First-principles data

When orthorhombic ordered IrSeBr$_{0.5}$Cl$_{0.5}$ in Pmm2 is calculated with HSE06 hybrid DFT, the calculated band-gap energy is 0.69 eV. When trigonal Bi$_2$RaSr$_2$ in P$\bar{3}$m1 is calculated with HSE06 hybrid DFT, the calculated band-gap energy is 1.29 eV. When tetragonal ordered Sr$_{0.2}$Ca$_{0.8}$Se in I4/mmm is calculated with HSE06 hybrid DFT, the calculated band-gap energy is 2.94 eV. We ran DD-r2SCANH with spin-orbit coupling on tetragonal AgAuF$_4$ in I4/mcm and found that its calculated band-gap energy is 5.08 eV. When triclinic F$_5$K$_2$Mn in P$\bar{1}$ is calculated with DFT (PBEsol), the calculated band-gap energy is 1.14 eV. When monoclinic ordered BiI$_{0.5}$Br$_{0.5}$ in C2/m is calculated with HSE06 hybrid DFT, the calculated band-gap energy is 1.05 eV. Experiment gives BiI0.5Br0.5 (alloy, C2/m) a band gap of 0.1 eV (77 K, laser ARPES on cleaved). We ran r2SCAN meta-GGA on cubic BeMo$_3$ in Pm$\bar{3}$n and found that its calculated band-gap energy is 0.00 eV. We ran r2SCAN+U on orthorhombic Mn$_2$O$_5$Sr in Cmmm and found that its calculated band-gap energy is 0.06 eV. We ran r2SCAN meta-GGA on orthorhombic LaN$_3$Np in Imma and found that its calculated band-gap energy is 1.01 eV. When KPrGeSe4 in P21 is calculated with HSE06 hybrid DFT (remark: 4f levels left out), the calculated band-gap energy is 2.62 eV. We ran r2SCAN meta-GGA on BaBeH4 in P42/nmc and found that its calculated band-gap energy is 3.49 eV. When trigonal HfSeTe in P3m1 is calculated with HSE06 hybrid DFT, the calculated band-gap energy is 0.36 eV. We ran HSE06 hybrid DFT on PbLu2TiO6 in P21/m and found that its calculated band-gap energy is 2.47 eV. When orthorhombic MgS$_4$Ta$_2$ in Pmma (start: r²SCAN) is calculated with GW (G0W0 from r2SCAN), the calculated band-gap energy is 0.69 eV. We ran r2SCAN meta-GGA on hexagonal C$_2$NTa$_3$ in P6$_3$/mmc and found that its calculated band-gap energy is 0.00 eV. We ran HSE06 hybrid DFT on tetragonal Ba$_2$FO$_3$Tm in I4mm (remark: 4f levels left out) and found that its calculated band-gap energy is 5.06 eV. We ran HSE06 hybrid DFT on trigonal Ag$_2$I$_6$Pd in P$\bar{3}$1m and found that its calculated band-gap energy is 0.09 eV. We ran r2SCAN+rVV10 on tetragonal ordered Ba$_{0.5}$Sr$_{0.5}$Au$_2$O$_2$ in I$\bar{4}$m2 and found that its calculated band-gap energy is 1.81 eV. When TiO2 in P21/c is calculated with HSE06 hybrid DFT, the calculated band-gap energy is 3.92 eV. As measured, TiO2 (TiO2(B)) has a band gap of 3.0 eV (n-type). We ran DD-r2SCANH with spin-orbit coupling on tetragonal ordered CaBr$_{0.5}$Cl$_{1.5}$ in P4$_2$nm and found that its calculated band-gap energy is 7.82 eV. When tetragonal Co$_4$P$_2$Sc in P4$_2$/mnm is calculated with r2SCAN meta-GGA, the calculated band-gap energy is 0.00 eV. When monoclinic AgAuCl$_6$Rb$_2$ in C2/m is calculated with HSE06 hybrid DFT, the calculated band-gap energy is 0.83 eV. When LuOCl in Pmmn is calculated with HSE06 hybrid DFT, the calculated band-gap energy is 6.67 eV. We ran HSE06 hybrid DFT on orthorhombic AlCuSe$_2$ in Pna2$_1$ and found that its calculated band-gap energy is 2.40 eV. When AlCuSe2 (chalcopyrite, I-42d) is measured, the band gap is 2.7 eV (direct). When alpha-TeO2 in P41212 is calculated with HSE06 hybrid DFT, the calculated band-gap energy is 4.16 eV. Measurements on it find an optical gap of 3.5 eV. We ran DD-r2SCANH with spin-orbit coupling on tetragonal CuGaSe$_4$Sn in I$\bar{4}$ and found that its calculated band-gap energy is 1.39 eV. In the lab, CuGaSe4Sn (tetragonal) shows a band gap of 1.42 eV. We ran an optimally tuned hybrid on dolomite (C$_2$CaMgO$_6$) and found that its calculated band-gap energy is 9.38 eV. We ran HSE06 hybrid DFT on cubic Ba$_3$S$_4$Sn in Pm$\bar{3}$m and found that its calculated band-gap energy is 1.40 eV. We ran DFT (PBE) on orthorhombic In$_3$Pd$_5$ in Pbam and found that its calculated band-gap energy is 0.00 eV. We ran r2SCAN meta-GGA on orthorhombic LaSe$_3$Ti in Cmcm and found that its calculated band-gap energy is 0.40 eV. We ran HSE06 hybrid DFT on trigonal LuRbTe$_2$ in P$\bar{3}$m1 and found that its calculated band-gap energy is 2.07 eV. We ran r2SCAN meta-GGA on tetragonal Cs$_2$F$_4$Hg in I4/mmm and found that its calculated band-gap energy is 2.60 eV.